Computed values

r²SCAN run on Na4Ca3Pb2O9 (space group C2/m) finished: mass per unit volume = 5.44 g/cm^3, cohesion energy = 4.35 eV per atom
r²SCAN run on barium actinium niobium oxide (Ba₂AcNbO₆) (space group P2₁) finished: E_f = -3.2 eV per atom
PBE run on NdInF6 (space group Imma) finished: volume per atom = 26 Å³ per atom
r²SCAN run on spinel zinc cobaltite finished: mass per unit volume = 6.27 g/cm^3, energy relative to the most stable decomposition products = -73 meV/atom, cohesion energy = 4.68 eV per atom
HSE06 run on post-perovskite magnesium metasilicate finished: net magnetization = 0.0 μB/atom
r2SCAN+U run on Li5Fe4MoO10 (space group C2/m) finished: volume per atom = 9 Å³ per atom
HSE06 run on B-type dysprosium oxide (remark: 4f levels left out) finished: theoretical minimum vertical gap between the valence and conduction bands = 5.76 eV [measured: Dy2O3 (Ia-3): band gap = 4.9 eV (optical edge)]
DD-RSH-CAM run on LiBO2 (space group I-42d) finished: theoretical E_gap = 11.7 eV [measured: LiBO2 (P21/c): optical gap = 7.56 eV (vacuum-UV transmission cutoff)]
r²SCAN run on gadolinium aluminum carbide (GdAl₂C₂) (space group P3̄m1) finished: net magnetization = 1.5 μB/atom
r²SCAN run on sodium phosphide (Na₂P₃) (space group Fmmm) finished: mass per unit volume = 2.10 g/cm^3, cohesion energy = 2.89 eV per atom
r2SCAN+U run on Mg2Mo3O8 (space group P63mc) finished: mass per unit volume = 5.41 g/cm^3
r²SCAN run on LaCu3Mn4O12 (space group Im-3) finished: volume per atom = 10 Å³ per atom
PBE run on U₇N₆Te₄ (space group I4/mmm) finished: net magnetization = 0.9 μB/atom
PBE run on cesium thallium fluoride (CsTlF₃) (space group Fm3̄m) finished: theoretical minimum vertical gap between the valence and conduction bands = 2.68 eV
a fit to the RPA's screening (on r2SCAN's bands) run on ordered KBa₀.₅Sr₀.₅As (space group P2₁/m) finished: inverse screening radius = 1.12 Å⁻¹
HSE06 run on claudetite I (arsenic trioxide) finished: theoretical minimum vertical gap between the valence and conduction bands = 5.27 eV [measured: band gap = 4.0 eV (monoclinic)]
r²SCAN run on Mn₆B₂H (space group I4/mcm) finished: mass per unit volume = 6.31 g/cm^3, cohesion energy = 3.91 eV per atom, DOS(EF) = 0.623 per eV per atom
r²SCAN run on hafnium nickel antimonide (Hf₃Ni₃Sb₄) (space group R3m), nonmagnetic calculation finished: mass per unit volume = 9.37 g/cm^3, cohesion energy = 4.90 eV per atom
vdW-DF3-opt2 run on ScHCl (space group R3̄m) finished: mass per unit volume = 2.98 g/cm^3, energy relative to the most stable decomposition products = -82 meV/atom, DOS(EF) = 0.22 per eV per atom
r2SCAN+U run on magnesium cobalt oxide (Mg₂CoO₄) (space group Fd3̄m) finished: net magnetization = 0.0 μB/atom
r2SCAN+D4 run on yttrium titanium silicide (YTiSi) (space group P4/nmm) finished: mass per unit volume = 4.44 g/cm^3, energy relative to the most stable decomposition products = -30 meV/atom, DOS(EF) = 0.40 per eV per atom
r²SCAN run on protactinium titanium arsenide (PaTiAs) (space group P4/nmm) finished: mass per unit volume = 9.65 g/cm^3, energy relative to the most stable decomposition products = 122 meV/atom, cohesion energy = 5.39 eV per atom, DOS(EF) = 1.50 per eV per atom
r²SCAN run on SrCaPb (space group F-43m) finished: mass per unit volume = 4.63 g/cm^3, cohesion energy = 2.92 eV per atom
r²SCAN run on ReCoAl2 (space group Fm-3m) finished: bulk modulus K = 204 GPa
r²SCAN run on tantalum oxide dichloride (space group P6/mmm) finished: theoretical E_gap = 0.8 eV
PBE run on cubic Laves phase GdNi₂ finished: E_f = -0.4 eV per atom
r²SCAN run on Cs₂Al₂O(PO₄)₂ (space group P1̄) finished: E_f = -2.8 eV per atom
r2SCAN+rVV10 run on lead tin bromide (PbSn₂Br₆) (space group R3̄) finished: theoretical E_gap = 2.4 eV
r²SCAN run on Sr₄N₂Se (space group Cmcm) finished: volume per atom = 24 Å³ per atom
r²SCAN run on CsAgGeF6 (space group P312) finished: theoretical minimum vertical gap between the valence and conduction bands = 3.58 eV
r²SCAN run on thorium oxyfluoride (space group Pm) finished: mass per unit volume = 7.65 g/cm^3, energy relative to the most stable decomposition products = 68 meV/atom, cohesion energy = 6.92 eV per atom [measured: ThOF2 (phase not stated): density = 9.1 g/cm³]
r²SCAN run on LuAP (LuAP) finished: mass per unit volume = 8.37 g/cm^3, energy relative to the most stable decomposition products = 8 meV/atom, cohesion energy = 6.90 eV per atom [measured: density = 8.34 g/cm³ (perovskite, single crystal)]